LDA gives galena (PbS) (Fm-3m) (at 3 GPa) (remark: without LO-TO splitting) a highest Γ-point phonon frequency of 90 cm^-1. Measurements on PbS (Fm-3m) at ambient pressure find a highest zone-centre phonon of 65 cm⁻¹ (at 300 K). PBE gives AuHg (P63/mmc) a N(E) within ~0.2 eV of E_F of 0.240 states/eV per atom, a mean Fermi speed of 11.50 10⁵ m/s, a G_Hill of 10.39 GPa, a VRH-averaged elastic modulus E of 29.52 GPa, an elastic stiffness c11 of 63.43 GPa and an elastic stiffness c12 of 59.05 GPa. PBE+D3(BJ) gives InGa3S4 (P3m1) a bulk modulus K of 34 GPa. r2SCAN+D3(BJ) predicts that LaCuZr2O6 (P4/mmm, No. 123) has a ΔE_f of -3.02 eV atom⁻¹. GW (G0W0@LDA) gives In2AlN3 (P-3m1) a theoretical smallest valence-to-conduction band gap at the same k-point of 1.757 eV. LDA gives HBr (I4mm, No. 107) a theoretical E_gap of 3.81 eV. PBEsol gives rutile-type CuF2 (P42/mnm, No. 136) (-1.2% isotropic strain within the (001) plane) a N(E) within ~0.2 eV of E_F of 0.447 states/eV per atom, a degree of spin polarisation around E_F of -97.53 %, a maximum spin magnetic moment on a single atom of 0.731 Bohr magnetons, an E_strained − E_unstrained of 0.834 meV/atom and a mean biaxial stress (tension positive) of -0.958 GPa. In the lab, CuF2 (P21/c) shows an ordered moment of 0.75 μB (for Cu, at 1.9 K, by neutron diffraction, on a powder). LDA predicts that Al4N3Sb (P3m1, No. 156) (at 2 GPa) has a N(E) within ~0.2 eV of E_F of 0.164 states/eV per atom. r²SCAN predicts that face-centered cubic W has a mean atomic volume of 16.3 Å3/atom. Experiment gives W (Im-3m) a volume of 15.85 Å³/atom (diffraction). PBEsol gives Al2TaNbO8 (Pnc2, No. 30) (+0.75% isotropic strain within the (100) plane) an electron band mass of 1.01 mₑ. PBE predicts that CoNiGeSi (P21, No. 4) (-2% isotropic strain within the (001) plane) has a N(E) within ~0.2 eV of E_F of 0.428 states/eV per atom, an E_strained − E_unstrained of 7.135 meV/atom and a mean biaxial stress (tension positive) of -4.940 GPa. MACE-MPA-0 (machine-learned potential) predicts that IrCu (P-6m2, No. 187) has a bulk modulus K of 244 GPa. PBE+U predicts that Na6MnO4 (P63mc, No. 186) has a ΔE_f of -1.56 eV atom⁻¹. LDA predicts that InGaSeTe (P3m1, No. 156) (remark: doubtful: it includes the strain energy of another functional's geometry) has a ΔE_f of -0.37 eV atom⁻¹. PBE+D3(BJ) gives Mg2GeSiO6 (R3, No. 146) a theoretical smallest valence-to-conduction band gap at the same k-point of 4.748 eV. PBE gives Ru4GeSi (P-6m2, No. 187) a lattice constant a of 4.253 Å, a lattice constant c of 5.301 Å, a density of 10.10 g/cm^3 and a mean nearest-neighbor separation of 2.507 Å.